r²SCAN gives inverse Heusler Fe2CoSi (F-43m) a net magnetization of 1.31 Bohr magnetons per atom. Measurements on Fe2CoSi (F-43m) find a saturation moment per atom of 1.22 μB (polycrystal, 5 K, SQUID magnetometry at 5 T).
r2SCAN+rVV10 gives KAgO2 (Pmmm) a net magnetization of 0.00 Bohr magnetons per atom.